Computed values

r2SCAN+U, at 300 K with vibrations predicts that LiCoO2 (Fd-3m) has an atomic volume at 300 K with phonon contributions (r2SCAN+U) of 8.05 A^3/atom. Measurements on LiCoO2 (R-3m) find a volume of 8.06 Å³/atom (diffraction). r2SCAN+U, at 300 K with vibrations gives Cs$_2$PbMnF$_6$ (#225) an atomic volume at 300 K with phonon contributions (r2SCAN+U) of 19.35 A^3/atom. r2SCAN+U, at 300 K with vibrations predicts that NiGe(BO3)2 (R-3) has an atomic volume at 300 K with phonon contributions (r2SCAN+U) of 8.68 A^3/atom. r2SCAN+U, at 300 K with vibrations predicts that Mn$_7$O$_8$ (#225) has an atomic volume at 300 K with phonon contributions (r2SCAN+U) of 11.48 A^3/atom.